La₃Zn₂Sn₂ (Immm, No. 71) by MACE-MPA-0 (machine-learned potential) => B_0 51 GPa
AlGaS₂I₂ (Pc, No. 7) by HSE06+D3(BJ) => B_0 22 GPa
RhZn₂Al₆ (P6̄2m, No. 189) by MACE-MPA-0 (machine-learned potential) => B_0 87 GPa
ScSbSe3 (R3m) by LDA => B_0 44 GPa
SrAg₂SiTe₃Se (P1, No. 1) by PET-OMat-S (machine-learned potential) => B_0 23 GPa
Ag₂PdSn (P6̄m2, No. 187) by PBEsol => B_0 99 GPa
Ag₄Al₂Ga (Pm, No. 6) by PET-MAD-S 1.6 (machine-learned potential) => B_0 86 GPa
Cr2GaC (R-3m) by SevenNet-0 (machine-learned potential) => B_0 147 GPa; vs experiment: Cr2GaC (P63/mmc): bulk modulus = 188 GPa (powder, synchrotron XRD in a diamond anvil cell to 50 GPa)